First-principles data

compound	space group	method	calculated smallest valence-to-conduction band gap at the same k-point [eV]	observed
orthorhombic Ba₂BiTaO₆	Amm2, no. 38	HSE06@PBE	1.731	Ba2BiTaO6 (R-3): band gap 3.2 eV (film, 40 nm, optical absorption)